Calculated properties

hexagonal GaAgPt3Ge in P-6m2 | r2SCAN | volume 17.9 Å³/atom
monoclinic Na7H2P3O12 in Pc | r2SCAN | volume 12.8 Å³/atom
rhombohedral rubidium hexafluoroarsenate (RbAsF6) in R-3 | r2SCAN | volume 15.1 Å³/atom
trigonal La2H3 in P-3m1 | r²SCAN+rVV10 | volume 16.4 Å³/atom
orthorhombic AuLi7N2 in Cmmm | r2SCAN | volume 12.8 Å³/atom
orthorhombic ThSiH in Cmcm | r²SCAN+rVV10 | volume 16.5 Å³/atom
TaCoP in Pnma | r2SCAN | volume 12.5 Å³/atom
orthorhombic ordered K0.5Na0.5NO2 in Fddd | r2SCAN | volume 15.4 Å³/atom
rhombohedral TcRe4 in R-3m | r2SCAN | volume 14.6 Å³/atom
Li2IrTlH6 in R-3 | r²SCAN+rVV10 | volume 11.5 Å³/atom
tetragonal Al2YLi in P4/mmm | r2SCAN | volume 20.2 Å³/atom
RaPbW2O8 in C2 | r2SCAN | volume 16.7 Å³/atom
orthorhombic Ag2Pd2Lu3La2 in Cmmm | r2SCAN | volume 25.3 Å³/atom
cubic InPtCa2 in Fm-3m | r2SCAN | volume 23.9 Å³/atom
tetragonal Cu2BaGe2 in I4/mmm | r2SCAN | volume 20.1 Å³/atom
cubic CuK3O in Pm-3m | r2SCAN | volume 29.2 Å³/atom
hexagonal lanthana (La2O3) in P6_3/mmc | r2SCAN | volume 16.8 Å³/atom; vs measured: La2O3 (Ia-3): volume = 18.62 Å³/atom (diffraction)
trigonal CaGe2As2S2 in P-3m1 | r²SCAN+rVV10 | volume 24.1 Å³/atom
Th2(CN2)N2 in P63/mmc | r2SCAN | volume 16.4 Å³/atom
trigonal Ge2TeO6 in P-31m | r2SCAN | volume 10.9 Å³/atom
tetragonal Rh8ThLuB8 in P-4m2 | r2SCAN | volume 11.8 Å³/atom
cubic SnPtSe in P2_13 | r2SCAN | volume 21.0 Å³/atom
rhombohedral BiSn4TlBa2 in R-3m | r²SCAN+rVV10 | volume 33.5 Å³/atom
monoclinic mercury(I) perrhenate (HgReO4) in P2_1/c | r²SCAN+rVV10 | volume 16.4 Å³/atom